Simulation summary

* GdAgSiO4 in Pnma: PBE+U net magnetization 1.00 Bohr magnetons per atom
* MnZnF4 in I4_1/a: PET-OMat-S (machine-learned potential) (remark: not the ground state; without LO-TO splitting) highest Γ-point phonon frequency 465 cm-1
* clinoenstatite (magnesium metasilicate), ε_biax = -0.8% in the (010) plane: mBJ electron effective mass m* 0.50 m_0
* Hg3SSeTe in P3m1: DFT-PBE bulk modulus B_0 40 GPa
* zinc-blende SiGe, ε_biax = -0.5% in the (001) plane: DFT (LDA) calculated smallest direct gap 1.755 eV
* BaSrRu2O6 in Amm2, under biaxial strain of +2.4% in the (001) plane, other dimensions fixed: DFT-PBE calculated band gap 0.00 eV
* fluorite zirconium oxide: AM05 calculated smallest direct gap 3.749 eV; vs experiment: ZrO2 (monoclinic, P21/c): smallest direct gap 5.3 eV (electron energy loss spectroscopy)
* NbReS4, 2D form: DFT-PBE ionization potential (IP) 5.72 eV
* SiGe5N8 in Pm, ε_biax = +0.75% in the (010) plane: BLYP electron effective mass m* 0.30 m_0
* TaVO4 in P-42_1m, NSP calculation: DFT (LDA) mean density of states in a window of roughly ±0.4 eV centred on E_F 0.732 states/eV per atom
* RbLiTa2O6 in R3m: DFT-PBE (remark: doubtful: it includes the strain energy of another functional's geometry) ΔH_f -2.55 eV/atom
* ZrRu2Nb2N5 in Imm2: DFT-PBE a 3.257 angstrom, cell parameter along the b axis 4.380 angstrom, unit cell dimension c 14.88 angstrom, ρ 8.593 g/cm^3, average nearest-neighbour interatomic distance 2.160 angstrom
* Zr2AgIn in P4mm: DFT (LDA) mean atomic volume 20.1 Å^3/atom
* SrLi9Co2 in P6/mmm: MACE-MPA-0 (machine-learned potential) bulk modulus B_0 13 GPa
* L10 IrMn, ε_biax = +1.2% in the (110) plane: DFT-PBE a 2.714 angstrom, unit cell dimension c 3.654 angstrom, ρ 15.25 g/cm^3, average nearest-neighbour interatomic distance 2.635 angstrom, shortest bond length from Mn to its first coordination sphere 2.635 angstrom, distance from Mn to its farthest first-shell neighbor 2.714 angstrom; vs experiment: unstrained IrMn (P4/mmm): a = 2.726, c = 3.643 Å (diffraction)
* B2 RuAl in Pm-3m, -1.2% uniaxial strain along [110]: DFT-PBE ρ 7.890 g/cm^3, average nearest-neighbour interatomic distance 2.585 angstrom, shortest bond length from Ru to its first coordination sphere 2.585 angstrom, distance from Ru to its farthest first-shell neighbor 2.608 angstrom, mean lateral strain ε_lat 0.328 %; vs experiment: unstrained RuAl (B2, Pm-3m): density 7.95 g/cm³